Calculated properties

r2SCAN+rVV10 predicts that MoO2Cl2 adsorbed on fluorinated monoclinic HfO2(-111), with 18.3 F per nm² (coverage 0.76 per nm², intact) (remark: the surface is metastable, as it has a lower form; a bond of the surface opens) has a slab deformation energy of 0.76 eV, an adsorbate deformation energy of 0.41 eV, an interaction energy of the deformed adsorbate and surface of -2.28 eV, a nonlocal correlation contribution to the adsorption energy (dispersion) of -0.42 eV, a ΔZPE of adsorption of 0.04 eV and a highest adsorbate harmonic frequency of 1047 cm⁻¹.

ωB97M-V//ωB97X-D3(BJ) gives the gas-phase dissociative ionization e⁻ + Al(acac)2 → Al(acac) + acac⁺ (rearranged) + 2 e⁻ (acac: acetylacetonato) (remark: not checked against measurements) an Eth (thermochemical, 0 K) of 12.89 eV.

r2SCAN+rVV10 gives HfO2 in the tetragonal P42/nmc structure with Sc replacing 12.5% of the cations, charge-balanced by vacancies on 3.12% of the O sites (clamped to the polar phase's (001) plane at -2% biaxial strain, in its own lowest orientation, one quasi-random Hf28Sc4O62 cell) (remark: not checked against measurements; the tetragonal cell is distorted, and is tetragonal only on average) a ⟨ε∞⟩ of 4.70.

RPBE//rev-vdW-DF2 predicts that AlH(CH3)2 adsorbed on Al-terminated θ-CuAl2(001) precovered with 2.2 acac per nm² (1.83 nm² cell, acac: acetylacetonate) (remark: the same calculation in rev-vdW-DF2 missed its lab check on clean surfaces; the surface itself rearranges; the layer rearranges into a lower form than its reference) has an E_ads (negative if bound) of -0.37 eV.

rev-vdW-DF2//r2SCAN+rVV10 gives the reaction Zr(NMe2)4 → C8H23N4Zr* + H* (by C-H scission; Zr(NMe2)4 = tetrakis(dimethylamido)zirconium) at a full inhibitor layer of aniline (bound by aniline → C6H6N* + ½ H2; 2.0 per nm²), less one molecule per cell, on bare W(110) slab (1.48 nm² cell) (remark: not checked against measurements) an E(adsorbed products) − E(separated reactants) of -3.42 eV.

ωB97X-D3(BJ) gives the transition state of the gas-phase reaction Al(CH3CH(CH3)O)(CH3)2 + Si(OCH3)(OSiH3)3 → Al(OSi(OSiH3)3)(CH3)2 + CH3CH(CH3)OCH3 (singlet path; second reactant: a molecular model of a methoxy group; surface modeled: silica) an imaginary frequency magnitude of 611 cm⁻¹ and a Hirshfeld charge of the first reactant fragment of -0.08 e.

DFT (r2SCAN) gives an In atom (bonded to 6 O; to 5 O without the defect; 3.28 Å from the defect) at interstitial H (charge +1; as a hydroxyl; nearest metals Ga at 2.3 Å, In at 2.8 Å, In at 2.9 Å, In at 3.2 Å and In at 3.3 Å) in amorphous InGaZnO4 with a low mass density of 5.53 g cm⁻³ (remark: such values missed their lab check, which had only other elements; a learned potential made the glass) a ¹¹⁵In quadrupolar coupling constant C_Q of 335 MHz and an asymmetry parameter η of the electric field gradient tensor of 0.56.

Measurements on Ca5Pd6Ge6 (Im-3m) find a = 8.776 Å (293 K, diffraction). DFT (r2SCAN) gives Ca5Pd6Ge6 (space group Im-3m, #229) a cell length a of 8.775 Å.